DFT results

crystal; space group; system; theory; remark; result; expt.
PbKBr₃; Pnma; -; r²SCAN; -; calculated E_g^dir 3.801 eV; -
Ta2OsIr2NiZn2; C222; at 5 GPa; MACE-MPA-0 (machine-learned potential); -; volume per atom 14.4 Å^3/atom; -
Zn₆NiMn; I4/mmm; external pressure of 12 GPa; LDA; -; magnetization M 0.00 Bohr magnetons per atom; -
LaCsSeTe; R3m; -; AM05; -; electron effective mass m* 0.55 m₀; -
Tl₂Ni₃Se₂; R-3m; -; PET-OMat-S (machine-learned potential); without LO-TO splitting; highest phonon wavenumber at q = 0 (without LO–TO splitting) 315 cm^-1; -
Fe₄ULiSb₄; Cmmm; -; GGA-PBEsol; -; "DOS within ~0.2 eV of E_F 1.015 states/eV per atom; spin polarisation near the Fermi level 48.38 %; maximum atom-resolved spin moment 2.271 μ_B"; -
AuSr₂LiO₄; P4/mmm; biaxial ε_∥ = -1%, (001) plane; r²SCAN; -; calculated band gap E_g 1.71 eV; -
Mo₂AgAlO₈; P-3m1; -; HSE06; -; calculated E_g^dir 5.000 eV; -
LiRbCsSb; P2₁/m; -; GGA-PBEsol; -; "lattice parameter a 6.816 angstrom; cell length b 6.485 angstrom; c 7.442 angstrom; theoretical density 3.620 g/cc; nearest-neighbor distance averaged over all atoms 3.220 angstrom; lattice parameter β (conventional cell) 104.5 deg"; -
Sc6IrTeSe; P-62c; -; GGA-PBEsol; -; volume per atom 20.4 Å^3/atom; -
Hg₂Zn₃S₄Se; I-4m2; -; HSE06; -; volume per atom 22.8 Å^3/atom; -
Pb3CdSSe3; Imm2; +1% uniaxial strain along [100]; r²SCAN; -; direction-averaged hole mass m_h (harmonic mean) 0.241 m₀; -
Co₂Fe₅; C2/m; -; EAM (force field); -; volume per atom 11.5 Å^3/atom; -
GaCrV₂O₆; R3; -; HSE12s; -; magnetization M 0.10 Bohr magnetons per atom; -
FeWTa₂; P4/mmm; magnetic ordering: ferromagnetic; LDA; -; volume per atom 14.9 Å^3/atom; -
Pt₃NiO₈; P-3m1; biaxial ε_∥ = +0.75%, (0001) plane; rev-vdW-DF2; -; electron effective mass m* 1.86 m₀; -
Ag5PdAl9; R3; +1.2% biaxial strain in the (10-10) plane; r²SCAN; -; calculated band gap E_g 0.00 eV; -
ZnCoIrTa; F-43m; -; MN12-SX; -; magnetization M 0.25 Bohr magnetons per atom; -
InZr₂C MAX phase; P6₃/mmc; -; HSE06; -; volume per atom 18.2 Å^3/atom; -
FeTi₅; Cmmm; -; HSE06; -; calculated band gap E_g 0.00 eV; -
GaZnAgSe₃; Cm; +1.5% axial strain along [010] at fixed cross-section; r²SCAN+D3(BJ)-ATM; -; "strain-induced change in total energy 1.524 meV/atom; uniaxial stress (+ tensile, − compressive) 1.350 GPa"; -
Ni₂CrTe₄; C2/m; -; GGA-PBEsol; -; "DOS within ~0.2 eV of E_F 0.647 states/eV per atom; spin polarisation near the Fermi level 0.55 %; maximum atom-resolved spin moment 2.251 μ_B"; -
Hf3NbO8; P-4m2; -2.25% biaxial strain in the (001) plane, other dimensions held; PET-OMat-S (machine-learned potential); -; "strain-induced change in total energy 21.02 meV/atom; average in-plane stress (tensile positive) -14.12 GPa"; -
Sc2GeO5; C2/c; -; HSE06; -; electron effective mass m* 0.68 m₀; -
Ra2LaOsO6; Fm-3m; +3% biaxial strain in the (001) plane; HSE06; -; magnetization M 0.30 Bohr magnetons per atom; -
Pt₂VSnSe₈; P2/m; -; rVV10; -; volume per atom 23.1 Å^3/atom; -
Cd6Se5S; P-62m; -; GGA-PBEsol; -; DOS within ~0.4 eV of E_F 0.151 states/eV per atom; -
ilmenite-type ZnGeO3; R-3; +4.5% shear strain between [1-100] and [0001]; LDA; -; electron effective mass m* 0.24 m₀; -
CO₂-I; -; -; MACE-MPA-0+D3(BJ) (machine-learned potential); -; volume per atom 17.3 Å^3/atom; volume 14.82 Å³/atom (150 K, diffraction)
LaGdO₃; P6₃/mmc; -; PBEsol+SOC; doubtful; direction-averaged hole mass m_h (harmonic mean) 1.853 m₀; -
Pd₆FeHf; P4/mmm; -; GGA-PBEsol; not the ground state; magnetization M 0.54 Bohr magnetons per atom; -
MoTi₃N₄; R-3m; biaxial ε_∥ = +2%, (0001) plane; r²SCAN; -; "DOS within ~0.2 eV of E_F 0.473 states/eV per atom; strain-induced change in total energy 11.16 meV/atom; average in-plane stress (tensile positive) 9.435 GPa"; -